Calculated properties

half-Heusler MgPdSb [F$\bar{4}$3m] by LAK → cell volume per atom 21.7 Å³/atom
gallium(III) arsenide (GaAs), pressure: 3 GPa by PBEsol → cell volume per atom 21.8 Å³/atom; vs measured: GaAs (F-43m) at ambient pressure: volume = 22.59 Å³/atom (diffraction)